Calculated properties

| Compound | Space group | System | Functional | Remark | Work function φ [eV] | experimental value |
|---|---|---|---|---|---|---|
| ordered Hf$_{0.5}$Ti$_{0.5}$Se$_2$ | C2/m | two-dimensional structure, 3 layers | DFT (LDA) | - | 5.60 | - |
| HfSnSe4 | C2/m | sheet, 2 layers | DFT (LDA) | - | 6.07 | - |
| ordered Hf$_{0.25}$Ti$_{0.75}$(100) slab | Imm2 | 7.5 Å film | DFT-PBEsol | - | 3.27 | - |
| YB6 | Pm-3m | (111) surface, 7.1 Å film | DFT-PBE | - | 4.71 | YB6 (Pm-3m): work function = 2.22 eV (Richardson work function, thermionic emission) |
| InBNSb(11-20) slab | R3m | 9.0 Å film | DFT (LDA) | - | 4.58 | - |
| VSSe | P6$_3$mc | two-dimensional structure, 1 layer | DFT (LDA) | doubtful | 5.54 | - |
| MoNb(100) slab | Cmmm | 8.1 Å film | DFT-PBE | - | 3.76 | - |
| ordered PtGe$_{0.5}$Si$_{0.5}$ | - | slab model of the (010) surface, about 12 Å thick (on the ordered crystal's own axes), with Pd for the outermost Ge | DFT-PBEsol | - | 4.89 | - |
| FeZnTe$_2$(11-20) slab | P-3m1 | 4.2 Å film | DFT-PBEsol | doubtful | 4.44 | - |
| omega-phase titanium(10-10) slab | - | 16.7 Å film | DFT-r2SCAN | - | 3.61 | Ti (P63/mmc): work function = 4.33 eV |
| TiSi$_2$ (titanium disilicide) | - | slab model of the (001) surface, about 11 Å thick | DFT-PBEsol | - | 3.79 | - |
| TaN (tantalum(III) nitride) | P6$_3$/mmc | (10-10) surface plane, 10.1 Å film | DFT-PBE | - | 4.40 | TaN (phase not stated): work function = 4.3 eV (film, approximate, gate metal) |
| WGeSi(001) slab | Cmcm | 4.6 Å film | DFT-r2SCAN | - | 4.89 | - |
| Si2SnGe | P4/mmm | (110) surface, 8.2 Å film | DFT-r2SCAN | - | 4.48 | - |
| Ag (metallic silver) | - | slab model of the (0001) surface, about 14 Å thick, with Fe for the outermost Ag | DFT-PBE | - | 4.25 | - |
| InScYN$_3$(100) slab | Imm2 | 5.0 Å film | DFT-PBE | - | 3.82 | - |
| IrW | - | slab model of the (100) surface, about 11 Å thick | DFT-PBEsol | - | 5.12 | - |
| Pb | Fm-3m | (001) surface, 9.8 Å film | DFT-PBEsol | - | 4.11 | Pb (Fm-3m): work function = 4 eV (approximate value) |
| AlAg(11-20) slab | R-3m | 10.2 Å film | optB88-vdW | - | 4.46 | - |
| half-Heusler PdScSb(110) slab | - | 6.7 Å film | BLYP | doubtful | 3.70 | - |
| CuK$_2$As(010) slab | Cmcm | 15.2 Å film | DFT-PBE | - | 2.62 | - |
| HfSeTe | P3m1 | two-dimensional structure, 1 layer | DFT-PBE | - | 4.30 | - |
| Mo$_5$Nb | - | slab model of the (100) surface, about 8 Å thick ({111} on the underlying cubic axes), with Re for the outermost Mo | DFT-PBE | - | 4.41 | - |
| WC-type tantalum(IV) carbide(11-20) slab | P-6m2 | 6.0 Å film | DFT-PBE | - | 4.04 | TaC (Fm-3m): work function = 3.8 eV |